Within DFT-PBE, Sn2GePb (Pmm2) (shear strain of +1.2% between the [010] and [001] directions) is found to have an electronic density of states near the Fermi level (within about 0.2 eV) of 0.132 states/eV per atom.
SiSSe (P3m1) was studied in rev-vdW-DF2, where its calculated direct gap Eg,dir equals 1.410 eV.
Within PBEsol+SOC, the Ni-Cu-Sn compound Ni2CuSn (F-43m) (P = 1.5 GPa) is found to have an electronic density of states near the Fermi level (within about 0.2 eV) of 0.554 states/eV per atom and an average electron speed at the Fermi level of 6.152 10⁵ m/s.
Within PBE0, Ga4AlSbAs4 (I-4m2) is found to have a calculated VBM–CBM gap of 1.83 eV.
Within DFT-PBEsol, ordered Ge0.875Si0.125 (P3m1) (remark: doubtful: the gap is so narrow that the bands may be crossed or inverted) is found to have a calculated direct gap Eg,dir of 0.067 eV.
CaAg4PSb (R3m) (on the lattice of SrAg4PSb) was studied in DFT-r2SCAN, where its electronic density of states near the Fermi level (within about 0.2 eV) equals 0.146 states/eV per atom.
Within DFT-PBEsol, strontium aluminum tantalum oxide (Sr2AlTaO6) (P4/mmm) (uniaxial strain ∥ [100]: -1%) is found to have a lattice parameter c of 7.814 Å, a theoretical density of 6.677 g/cm³, a mean nearest-neighbour distance of 2.072 Å, a shortest Sr–neighbor distance in the first coordination shell of 2.570 Å, a longest Sr–X distance (X = first-shell neighbor) of 2.966 Å and a mean ε_trans of 0.232 %.
SnSi5C4Ge2 (P3m1) (uniaxial strain ∥ [1-100]: +1.2%) was studied in DFT-PBE, where its calculated VBM–CBM gap equals 0.00 eV.
Within DFT-PBEsol, ordered Ga0.5Al0.5As (Cc) is found to have an E − E(Cm ordering) of 0.001 meV atom⁻¹.
Experimentally, VMnAs (P4/nmm) has a volume of 14.97 Å³/atom (diffraction). VMnAs (P4/nmm) was studied in DFT-r2SCAN (remark: doubtful: it relaxed to a cell whose proportions differ from the given one's by over 8%), where its mean atomic volume equals 13.3 Å³ per atom.
Within PBE+D3(BJ), ordered Mg0.5Zn0.5Te (P-4m2) (+2.4% equibiaxial strain in (110)) is found to have a hole effective mass mh* harmonically averaged over directions of 0.274 m0.
Hf2TaCN2 (Pm) was studied in SCAN, where its mean atomic volume equals 11.4 Å³ per atom.